First-principles data

[PBEsol] Co (space group Fm-3m): bulk modulus K = 248 GPa; vs experimental value: bulk modulus 182 GPa (300 K)